Simulation summary

Br1 C4 I3 Y4, 2D slab by DFT (PBEsol) → near-Fermi-level density of states (DOS, window half-width ≈ 0.4 eV) 0.246 states/eV per atom, enthalpy of mixing from the two-dimensional end members YCI and YCBr of the same structure type 1.261 meV atom⁻¹
ordered AlSb0.5As0.5 (P-4m2) by revPBE (remark: doubtful: it includes the strain energy of another functional's geometry) → energy of mixing ΔE_mix (reference states: AlSb and AlAs, both in space group F-43m) 34.89 meV atom⁻¹
In3 Ni2 (P-3m1), V_In^{×} center (6-fold site), supercell of 30 atoms by DFT (PBEsol) → mean outward displacement of first-shell atoms from the defect site 0.064 Å, maximum atomic displacement in the host lattice 0.218 Å
ordered AlSe0.5S0.5 (P63mc), 2D slab, 3-layer by PBE+D3(BJ) → conduction-band effective mass 0.49 m_e
RuGeO4 (Cmmm), (010) surface, 6.3 Å film by DFT (PBEsol) → average distance from each atom to its closest neighbor 1.858 Å, separation of the film's two opposite outermost atomic planes 5.784 Å, shortest interatomic distance 1.816 Å
Mo1 S2 Se2 W1 (Pm), 2D slab, layer number N = 1 by DFT-LDA → electron affinity 4.15 eV
face-centered cubic gold, V_Au^{×} center, 27-atom host supercell, chemical potentials taken from the elemental phases by AM05 (remark: doubtful: it includes the strain energy of another functional's geometry) → E_f 1.48 eV; vs lab value: Au (Fm-3m): vacancy formation energy = 0.97 eV
As1 Ca2 Cl1 (P3m1), Se_Cl center, 1 of 9 replaced by LAK → calculated width of the largest electronic gap close to E_F 2.127 eV, calculated E_LUMO − E_HOMO 0.000 eV
TaWGe2Si2 (C2/m) by DFT (PBE) → near-Fermi-level density of states (DOS, window half-width ≈ 0.2 eV) 0.264 states/eV per atom
S4 Sn1 Ti1 (C2/m), 2D slab, 2-layer by optB88-vdW → cleavage energy E_cl 0.40 J/m2
Al2 Cu1 (C2/m), (100)-oriented surface, film thickness 13.4 Å by DFT (PBE) → surface energy γ 0.85 J/m2
ordered Sc0.5Al0.5N (R-3m), O_i^{×} center, 28-atom host supercell, chemical potentials taken from the elemental phases by MACE-MPA-0 (machine-learned potential) → E_f 1.42 eV
In2 O5 P1 (P-1), N_O center (site 3 of 5), 1 of 20 replaced by DFT (PBE) → net spin magnetic moment per cell 1 μ_B, highest spin magnetic moment among all atomic sites 0.067 μ_B
ilmenite nickel(II) titanate by rigid-ion Morse (force field) → cell volume per atom 10.4 Å^3/atom; vs lab value: volume = 10.08 Å³/atom (diffraction)
chalcopyrite AgGaS2 (I-42d), (110) surface, 8.2 Å film by DFT (PBE) → average distance from each atom to its closest neighbor 2.318 Å, separation of the film's two opposite outermost atomic planes 7.157 Å, shortest interatomic distance 2.185 Å
Ni1 Pd1 Zn2 (Pmmm) by DFT (PBE) → calculated bandgap 0.00 eV
B1 yttrium mononitride, (001)-oriented surface, film thickness 14.7 Å by SevenNet-l3i5 (machine-learned potential) → surface energy γ 0.92 J/m2
ordered Al0.25In0.75N (P-43m), Ge_Al center, 1 of 4 replaced by DFT-LDA (remark: doubtful: it includes the strain energy of another functional's geometry) → substitution energy 2.49 eV
Ir2 Nb1 O8 V1 (Pmmm), N_O center (next to 1 Ir and 2 Nb), 1 of 16 replaced by r2SCAN meta-GGA (remark: doubtful: it includes the strain energy of another functional's geometry) → substitution energy 2.97 eV
L1₁-ordered PtCu, Pt_Cu^{×} center, 32-site supercell, μ_Pt at the Pt-rich limit by DFT (PBE) → E_f 0.04 eV
Mo1 Re1 S2 Te2 (P3m1), Sb_Te center (next to 3 Re), 1 of 8 replaced by optB88-vdW → near-Fermi-level density of states (DOS, window half-width ≈ 0.4 eV) 0.317 states/eV per atom
TiCoNiSi6 (P3m1), Ge substituting for Si (next to 3 Co, 6 Si and 1 Ti), 1 in 24 by r2SCAN meta-GGA → substitution energy 0.66 eV
Mg1 Sn1 Te4 Ti1, Sn_Mg^{×} center in a sheet, supercell of 28 atoms by WC → near-Fermi-level density of states (DOS, window half-width ≈ 0.4 eV) 0.544 states/eV per atom, degree of spin polarisation around E_F 39.26 %, net spin magnetic moment per cell 1.956 μ_B, highest spin magnetic moment among all atomic sites 0.529 μ_B
ordered AlP0.5Sb0.5 (P-4m2), Al_Sb^{×} center, supercell of 32 atoms by DFT (PBE) (remark: doubtful: the moment doesn't fit the electron count, so bands are partly filled on this k-mesh) → net spin magnetic moment per cell 1.554 μ_B, highest spin magnetic moment among all atomic sites 0.112 μ_B
C1 Ta1 Ti1 (Imma) by DFT (PBEsol) (remark: doubtful: the average over energy may be far from the value at the Fermi level itself, and can even change the other way) → near-Fermi-level density of states (DOS, window half-width ≈ 0.4 eV) 0.634 states/eV per atom
In4 S1 Se1 Te2 (Pm) by PBE+D3(BJ) → cell volume per atom 31.6 Å^3/atom
cubic gallium(III) phosphide by DFT (PBEsol) → polycrystalline longitudinal sound velocity 6.111 km/s, shear sound speed (polycrystalline) 3.573 km/s, elastic-constant Debye temperature T_D 434.1 K; vs lab value: longitudinal speed of sound = 6.3 km/s, transverse speed of sound = 3.75 km/s, Debye temperature = 456 K (zincblende)
Hg4 Se1 Te4 Zn1 (R3m) by Stillinger-Weber (force field) → shear modulus (VRH average) 16.14 GPa, Hill Young's modulus E_H 43.38 GPa, c11 72.24 GPa, c12 36.52 GPa, c13 32.67 GPa, c33 69.77 GPa
MnP-type PdSi (Pnma), (100) surface, 8.3 Å film by DFT (PBEsol) → average distance from each atom to its closest neighbor 2.401 Å, separation of the film's two opposite outermost atomic planes 7.260 Å, shortest interatomic distance 2.360 Å
Be2B (diberyllium boride), slab model of the (111) surface, t ≈ 11 Å, outermost Be atoms replaced with Mn by DFT (PBE) → calculated bandgap 0.00 eV
MgTiO3 (magnesium metatitanate) (C2/m), (100)-oriented surface, film thickness 12.7 Å by MACE-MPA-0 (machine-learned potential) → surface energy γ 0.23 J/m2
BeGeAs2 (R3m) by PW91 (remark: doubtful: it includes the strain energy of another functional's geometry) → ΔH_f -0.12 eV/atom